When LiCuO [I4/mmm, tetragonal] is calculated with HSE06, the cell volume per atom is 11 Å3/atom. When it is measured, the volume is 11.50 Å³/atom (diffraction).
We ran r2SCAN on Fe3ZrO8 [Immm] and found that its elastic shear modulus is 69 GPa and its tensile modulus is 180 GPa.
When the V(S)⁰ defect in PbS [Cmcm, orthorhombic] (S-rich conditions) is calculated with HSE06+D3, the E_form is 2.5 eV.
We ran r2SCANh on chalcopyrite BeSnAs₂ [I4̄2d, tetragonal] and found that its net spin moment is 0.0 μB/atom.